Simulation summary

1. TiGeO₄ [I4̄m2], +2% biaxial strain in the (001) plane: GGA-PBEsol (remark: without LO-TO splitting) highest Γ-point phonon frequency 692 1/cm
2. Mn6InGaC2 [Fm-3m], +1% uniaxial strain along [001]: GGA-PBEsol (remark: without LO-TO splitting) highest Γ-point phonon frequency 713 1/cm
3. stannite ZnCu₂SiTe₄ [I4̄2m], at 6 GPa: PET-OMat-S (machine-learned potential) (remark: without LO-TO splitting) highest Γ-point phonon frequency 380 1/cm
4. Hg₂GeSiAs₄ [I4̄], +2% uniaxial strain along [001]: GGA-PBEsol (remark: without LO-TO splitting) highest Γ-point phonon frequency 358 1/cm
5. PdCsBr₃ [C2/m]: GGA-PBEsol (remark: without LO-TO splitting) highest Γ-point phonon frequency 267 1/cm
6. Ta₆BSi₂ [P6̄2m]: GGA-PBEsol (remark: without LO-TO splitting) highest Γ-point phonon frequency 608 1/cm
7. PdCrHf₂ [Fm3̄m]: PET-OMat-S (machine-learned potential) (remark: without LO-TO splitting) highest Γ-point phonon frequency 188 1/cm
8. Sr2AgGa3 [Pmm2]: GGA-PBEsol (remark: without LO-TO splitting) highest Γ-point phonon frequency 208 1/cm
9. TiHf₂S₅Se [Cm]: r2SCAN+D3(BJ) (remark: without LO-TO splitting) highest Γ-point phonon frequency 344 1/cm
10. Y2AlGaW2O12 [P-3], on the lattice of Sc2AlGaW2O12: GGA-PBEsol (remark: without LO-TO splitting) highest Γ-point phonon frequency 903 1/cm
11. hexagonal WC [P-6m2], -3% biaxial strain in the (11-20) plane: r²SCAN (remark: without LO-TO splitting) highest Γ-point phonon frequency 681 1/cm
12. Ir₄LaSrGe₄ [Cmmm]: r²SCAN (remark: without LO-TO splitting) highest Γ-point phonon frequency 253 1/cm
13. Al₂Ga₄P₃As₃ [P4̄m2]: GFN1-xTB (tight binding) (remark: without LO-TO splitting) highest Γ-point phonon frequency 387 1/cm
14. PbSe [I4/mmm], at 2 GPa: optB88-vdW (remark: without LO-TO splitting) highest Γ-point phonon frequency 155 1/cm
15. HfTi2S6 [R-3]: rVV10 (remark: without LO-TO splitting) highest Γ-point phonon frequency 330 1/cm
16. Al₃GaN₃As [Cm], at 4 GPa: SevenNet-0 (machine-learned potential) (remark: without LO-TO splitting) highest Γ-point phonon frequency 611 1/cm
17. KCa2TaO5 [Immm]: vdW-DF3-opt2 (remark: without LO-TO splitting) highest Γ-point phonon frequency 731 1/cm
18. AlCo₂La₂Si [P4mm]: r²SCAN (remark: without LO-TO splitting) highest Γ-point phonon frequency 358 1/cm
19. Sn3Se4Te2 [P-3m1]: DFT-LDA (remark: without LO-TO splitting) highest Γ-point phonon frequency 227 1/cm
20. SrGe2 [I41/amd]: SevenNet-0 (machine-learned potential) (remark: without LO-TO splitting) highest Γ-point phonon frequency 182 1/cm
21. Mg₄AuZr [P6/mmm]: r²SCAN (remark: without LO-TO splitting) highest Γ-point phonon frequency 325 1/cm
22. AgPdLu₂ [P4/mmm]: vdW-DF2 (remark: without LO-TO splitting) highest Γ-point phonon frequency 110 1/cm
23. rhombohedral NbKO₃, -2% biaxial strain in the (11-20) plane: GGA-PBEsol (remark: without LO-TO splitting) highest Γ-point phonon frequency 562 1/cm; vs experiment: unstrained NbKO3 (R3m): highest zone-centre phonon 600 cm⁻¹ (A1(TO) frequency)
24. K3SbTe3 [R3m]: GGA-PBEsol (remark: without LO-TO splitting) highest Γ-point phonon frequency 165 1/cm
25. C₂MgN₂S₂ [P2₁/c], on the lattice of C2HgN2S2: rVV10 (remark: without LO-TO splitting) highest Γ-point phonon frequency 2077 1/cm
26. Ge5SSe2Te2 [Cm]: PET-MAD-S 1.6 (machine-learned potential) (remark: without LO-TO splitting) highest Γ-point phonon frequency 256 1/cm
27. γ-TaNO, -2.4% biaxial strain in the (001) plane, other dimensions held: GGA-PBEsol (remark: without LO-TO splitting) highest Γ-point phonon frequency 1021 1/cm; vs experiment: unstrained TaNO (P21/c): highest zone-centre phonon 835 cm⁻¹ (powder, Raman at ambient conditions)
28. dhcp Pd [P6₃/mmc], +1.6% uniaxial strain along [11-20]: GFN1-xTB (tight binding) (remark: without LO-TO splitting) highest Γ-point phonon frequency 190 1/cm
29. VSe [P6̄m2]: PET-OMAD-S (machine-learned potential) (remark: without LO-TO splitting) highest Γ-point phonon frequency 306 1/cm
30. TaW2N3 [R32]: PET-OMat-S (machine-learned potential) (remark: without LO-TO splitting) highest Γ-point phonon frequency 517 1/cm
31. ZnAu₂CaSr [Imm2], +1% uniaxial strain along [001]: HSE (remark: without LO-TO splitting) highest Γ-point phonon frequency 150 1/cm
32. NiCo₃ [Pm3̄m], at 1.5 GPa: GGA-PBEsol (remark: without LO-TO splitting) highest Γ-point phonon frequency 264 1/cm